HfFe6Ge6 [P6/mmm], spins ferromagnetic | DFT-PBEsol | DOS within ~0.4 eV of E<sub>F</sub> 0.920 states/eV per atom | spin polarization P close to the Fermi level -39.28 % | maximum site-projected spin moment 1.333 μB; vs lab value: HfFe6Ge6 (P6/mmm): ordered moment = 1.9 μB (for Fe, at a low temperature, by neutron diffraction, on a powder)
CdMg<sub>2</sub>ZnTe<sub>4</sub> [Cm, #8] | DFT-r2SCAN | atomic volume 32.8 Å³ per atom
lead scandium niobate [Amm2, #38], lattice parameters set to Pb<sub>2</sub>InNbO<sub>6</sub> values | DFT-HSE06 | calculated direct gap E<sub>g</sub>,dir 3.901 eV; vs lab value: unstrained Pb2ScNbO6 (alloy, Pm-3m): band gap = 3.2 eV (optical absorption edge)
ordered CrSe<sub>0.5</sub>Te<sub>0.5</sub> [Amm2, #38], -0.75% biaxial strain parallel to (100) | DFT-PBEsol | DOS within ~0.4 eV of E<sub>F</sub> 0.689 states/eV per atom | maximum site-projected spin moment 3.110 μB | strain energy 0.530 meV/atom | average in-plane normal stress (+ tensile, − compressive) -0.527 GPa